Within HSE06, Mg2HgO3 [P-3m1] is found to have a theoretical least direct gap of 2.41 eV and a theoretical band gap with spin-orbit coupling of 1.98 eV.
Li2ZnSnS4 [Pmn2_1] was studied in r²SCAN, where its theoretical least direct gap equals 2.35 eV. In experiments on Li2ZnSnS4 (Pc), the band gap is 2.87 eV (powder, diffuse reflectance).
Within HSE06, Mg3In2Se6 [P-3m1] is found to have a theoretical least direct gap of 1.54 eV.
Within HSE06, BeSiSb2 [I-42d] is found to have a theoretical least direct gap of 1.36 eV.
Within HSE06, Ba2Mg3F10 [C2/m] is found to have a theoretical least direct gap of 9.50 eV.
Within r2SCANh, SrCa(O2)2 [C2/m] is found to have a theoretical least direct gap of 4.49 eV, a density of 4.12 g/cm³ and an energy above competing phases of 54 meV/atom.
ordered AgIn0.5Ga0.5Se2 [I-4] was studied in HSE06, where its theoretical least direct gap equals 1.16 eV. Experiment gives AgIn0.5Ga0.5Se2 (alloy, I-42d) a band gap of 1.4 eV (optical transmission edge).
TlCuZrTe3 [Cmcm] was studied in HSE06, where its theoretical least direct gap equals 0.40 eV, its density equals 7.12 g/cm³ and its energy above competing phases equals -8 meV/atom.
orthorhombic Sr2Ge [Pnma] was studied in HSE06, where its theoretical least direct gap equals 0.80 eV, its density equals 4.04 g/cm³ and its energy above competing phases equals -52 meV/atom.
Within HSE06, CaLaCrTiO6 [Cm] is found to have a theoretical least direct gap of 3.77 eV and a theoretical band gap with spin-orbit coupling of 3.59 eV.
Within HSE06, Al2SnO4F2 [Pnma] is found to have a theoretical least direct gap of 5.03 eV, a theoretical band gap with spin-orbit coupling of 5.03 eV, a density of 4.51 g/cm³ and an energy above competing phases of 59 meV/atom.
spinel CoCr2O4 [Fd-3m] was studied in HSE06, where its theoretical least direct gap equals 3.86 eV. Experiment gives CoCr2O4 (Fd-3m) a band gap of 2.5 eV (single crystal, 10 K, optical conductivity onset from reflectivity).
Within HSE06, Sb2OSe2 [C2/m] is found to have a theoretical least direct gap of 1.54 eV.
KYO2 [R-3m] was studied in HSE06, where its theoretical least direct gap equals 5.81 eV.
SnH6S2Cl6 [P213] was studied in HSE06, where its theoretical least direct gap equals 3.87 eV.
Within HSE06, Cu2ZnSnTe3Se [P1] is found to have a theoretical least direct gap of 0.82 eV, a density of 5.82 g/cm³ and an energy above competing phases of 19 meV/atom.